First-principles data

L12-ordered CoPt₃ by optB86b-vdW+SOC => net magnetic moment μ 0.7 μB per atom [expt.: saturation moment per atom = 0.61 μB]
fluorite cadmium fluoride [Fm-3m, #225] by AFQMC => bulk elastic modulus 129 GPa [expt.: bulk modulus = 105.4 GPa (fluorite, 295 K, adiabatic, ultrasonic pulse)]